Calculated properties

Sr5Al9 (R-3m, No. 166) / PET-OMAD-S (machine-learned potential) / volume: 24.5 Å³/atom; vs experiment: volume 25.47 Å³/atom (diffraction)
BAl3As4 (Amm2) / GFN1-xTB (tight binding) / volume: 19.5 Å³/atom
SnGe6Pb (P3m1, No. 156) / r²SCAN / volume: 26.3 Å³/atom
Ta2VSi6 (C222), -3% biaxial strain in the (001) plane / PBE / volume: 13.5 Å³/atom
ZrTaNb2N4 (Pmm2, No. 25), +2.4% biaxial strain in the (001) plane / SevenNet-l3i5 (machine-learned potential) / volume: 11.5 Å³/atom
PtNiAl3 (P3m1), at 4 GPa / TPSS / volume: 14.5 Å³/atom
LaCu2 (P6/mmm, No. 191) / LDA / volume: 19.2 Å³/atom; vs experiment: volume 20.76 Å³/atom (diffraction)
Mg4Zn3O7 (R3m, No. 160), +0.5% biaxial strain in the (0001) plane / PET-OMat-S+D3(BJ) (machine-learned potential) / volume: 9.7 Å³/atom
SnHfO3 (R-3, No. 148), +1.5% biaxial strain in the (0001) plane / LDA / volume: 15.9 Å³/atom
ZrI4 (P2/c) / SevenNet-l3i5+D3(BJ) (machine-learned potential) / volume: 38.9 Å³/atom
Sc2InP3 (P-6m2, No. 187), at 5 GPa / r²SCAN / volume: 19.0 Å³/atom
MgSn2ZnO4 (P4mm) / rev-vdW-DF2 / volume: 17.6 Å³/atom
HfZrC2 (P4/mmm) / r²SCAN / volume: 12.8 Å³/atom
K2ZrMoO6 (P4/mmm, No. 123), at 2 GPa / PET-OMat-S (machine-learned potential) / volume: 13.4 Å³/atom
Sc6BiSb (P-6m2, No. 187) / SevenNet-l3i5 (machine-learned potential) / volume: 23.3 Å³/atom
MgPtAs2 (R3m, No. 160) / PET-MAD-S 1.6 (machine-learned potential) / volume: 24.0 Å³/atom